* AgMo (Pmma, No. 51): DFT (r2SCAN) volume 16 Å³/atom
* C₃H₁₂BN (R3m, No. 160): SCAN+rVV10 volume 7 Å³/atom [experimental value: volume = 8.25 Å³/atom (150 K, diffraction)]
* Fe5Co2Pd (I-4m2), +1% biaxial strain in the (001) plane: EAM (force field) volume 12 Å³/atom
* IrPb (P6₃/mmc, No. 194): DFT (r2SCAN) volume 21 Å³/atom [experimental value: volume = 19.21 Å³/atom (diffraction)]